How well do first-principles methods describe rock-salt LuS?

Volume: calculated: revTPSS 19.12 Å³/atom; LDA 18.19 Å³/atom; WC 18.82 Å³/atom; PBEsol+D3(BJ) 18.14 Å³/atom; vdW-DF-cx 18.99 Å³/atom; optB88-vdW 19.26 Å³/atom; r²SCAN 19.26 Å³/atom; PBE 19.51 Å³/atom; PBEsol 18.69 Å³/atom; HSE06 19.43 Å³/atom; PET-OMAD-S (machine-learned potential) 18.76 Å³/atom; r2SCAN+rVV10 19.05 Å³/atom; SOGGA 18.56 Å³/atom; PET-OMat-S (machine-learned potential) 19.44 Å³/atom | lab: 18.85 Å³/atom (diffraction); 18.82 Å³/atom (diffraction); 19.12 Å³/atom (diffraction)
Lattice constant a: calculated: PBE 5.384 Å; r²SCAN 5.36 Å; PBEsol 5.307 Å | lab: 5.32 Å (diffraction); 5.35 Å (cubic)
Formation energy: calculated: PW91 -1.939 eV/atom; PBE+D3(BJ) -2.084 eV/atom; r2SCAN+rVV10 -2.12 eV/atom; MACE-MPA-0 (machine-learned potential) -1.882 eV/atom; PET-MAD-S 1.6 (machine-learned potential) -2.168 eV/atom; r²SCAN -2.068 eV/atom; r2SCAN+D3(BJ) -2.234 eV/atom; r2SCAN+D4 -2.213 eV/atom; RPBE -1.739 eV/atom; WC -2.052 eV/atom; PBE -1.816 eV/atom; PBEsol -2.011 eV/atom; PET-OMAD-S (machine-learned potential) -1.794 eV/atom; PBE+D3 -2.015 eV/atom | lab: -416.6 kJ/mol, or -2.159 eV/atom (formation enthalpy, powder, 298 K, Knudsen effusion mass spectrometry with Gibbs-Duhem integration)